W₃Mo₃SnGe (space group R3, no. 146), on the lattice of Nb3Mo3SnGe by PBEsol → resistivity at 300 K 22 μΩ cm
MgInAlTe₄ (space group I-4, no. 82), -2% uniaxial strain along [100] by PET-OMat-S (machine-learned potential) → volume 35 Å³/atom
CaHAs (space group Pnma) by r2SCAN → formation energy -0.8 eV/atom
TiAgCu₄ (space group F-43m, no. 216) by PET-MAD-S 1.6 (machine-learned potential) → lowest optical phonon at the zone centre (negative if imaginary) 87.23 cm⁻¹
Cr3Si-type Nb₃Sb by r2SCAN → volume 18 Å³/atom [experimental value: volume 18.19 Å³/atom (diffraction)]
gallium germanium telluride (space group C2/m, no. 12), +1.5% uniaxial strain along [100] by HSE06 → computed smallest direct gap 0.734 eV
Mg₂Pb₂SnS₅ (space group R3m, no. 160), at 2 GPa by LDA → volume 21 Å³/atom
NaCl-type beryllium monosulfide by PBEsol → energy relative to the wurtzite structure 487.7 meV/atom
Nb₃Mo₅ (space group Amm2, no. 38) by LDA (remark: doubtful: it includes the strain energy of another functional's geometry) → formation energy -0.1 eV/atom
Cs₂K₂Mg₄SbP₃ (space group I4mm, no. 107) by PBEsol (remark: without LO-TO splitting) → highest zone-center phonon 331 cm-1
LiBeAs (space group P4/nmm), -3% biaxial strain in the (100) plane by r2SCAN+D3(BJ) → energy relative to the unstrained cell 13.66 meV/atom, mean in-plane stress, positive in tension -5.473 GPa
dicobalt carbide (space group Pnnm, no. 58), +2.4% uniaxial strain along [100], other dimensions held by OFR2 → density of states within about 0.2 eV of the Fermi level 1.025 states/eV per atom, energy relative to the unstrained cell 5.531 meV/atom, uniaxial stress, positive in tension 8.415 GPa
Cu3AlS4 (space group I-42m) by HISS → volume 18 Å³/atom
α-silver gallate (space group R-3m, no. 166), -1% uniaxial strain along [0001] by r2SCAN+D4 → volume 12 Å³/atom [experimental value: unstrained AgGaO2 (Pna21): volume 13.59 Å³/atom (293 K, diffraction)]
Mg₂Cd₂ZnTe₅ (space group I-4m2, no. 119) by PET-MAD-S 1.6 (machine-learned potential) (remark: without LO-TO splitting) → highest zone-center phonon 292 cm-1
Rb₂PdHg₂Cl₈ (space group C2/m, no. 12) by PBEsol → volume 28 Å³/atom [experimental value: volume 27.85 Å³/atom (diffraction)]
D019 Mn₃Ge, +2.4% biaxial strain in the (0001) plane, other dimensions held by LDA+SOC → magnetic moment 2.2 μB/atom [experimental value: unstrained Mn3Ge (D0_22, I4/mmm): saturation moment per atom 0.23 μB (298 K, composition Mn3.4Ge)]
CsK₂AsO₄ (space group I-42m, no. 121), at 10 GPa by HISS+SOC → computed band gap 7.0 eV
L10 iron platinum (space group P4/mmm, no. 123), +2% uniaxial strain along [100] by HSE12s → lowest optical phonon at the zone centre (negative if imaginary) 162.2 cm⁻¹
Ta₄Ge₃Sn (space group Pm, no. 6) by r2SCAN → density of states within about 0.2 eV of the Fermi level 0.515 states/eV per atom
RbMg₄As₃ (space group P4/mmm, no. 123) by HSE06 (remark: doubtful: it includes the strain energy of another functional's geometry) → formation energy -0.8 eV/atom
Sc₂HfIr₂ (space group P-3m1, no. 164), +1.5% uniaxial strain along [11-20] by rev-vdW-DF2 → computed band gap 0.0 eV
Ti₄InO₂S (space group P-6m2, no. 187), on the lattice of Ti4InN2S by r2SCAN → density of states within about 0.2 eV of the Fermi level 0.669 states/eV per atom
Ba2Cu3 (space group R-3m) by LDA → volume 26 Å³/atom
CaLa₂ZrO₆ (space group R-3, no. 148) by PBEsol → elastic constant C13 40.14 GPa, elastic constant C33 139.3 GPa, elastic constant C44 47.74 GPa, Poisson's ratio (Hill average) 0.263, longitudinal speed of sound in a polycrystal 5.520 km/s, transverse speed of sound in a polycrystal 3.129 km/s
WCu₂Ag (space group P4/mmm, no. 123) by r2SCAN → resistivity times mean free path, ρλ (in the basal plane) 8.343 10⁻¹⁶ Ω m², resistivity times mean free path, ρλ (along c) 16.86 10⁻¹⁶ Ω m²
C15 Laves phase TaV₂, -3% uniaxial strain along [110] by PBEsol (remark: without LO-TO splitting) → highest zone-center phonon 378 cm-1
CoNiSi₂ (space group P4mm, no. 99), on the lattice of PtNiSi2 by AM05 → computed band gap 0.0 eV
ZrRh₂Ag (space group P4/mmm, no. 123) by HSE06 → lowest optical phonon at the zone centre (negative if imaginary) 114.8 cm⁻¹
Sr₂LuPO₆ (space group Fm-3m, no. 225), started as R-3 by vdW-DF-cx → energy relative to the Fm-3m structure 0.00 meV/atom
Ag₃Cd₂BiO₆ (space group C2/m, no. 12), -1% biaxial strain in the (010) plane by r2SCAN → density of states within about 0.4 eV of the Fermi level 0.187 states/eV per atom, energy relative to the unstrained cell 2.123 meV/atom, mean in-plane stress, positive in tension -2.167 GPa
Ta4V3 (space group P6/mmm) by PBEsol → bulk modulus 206 GPa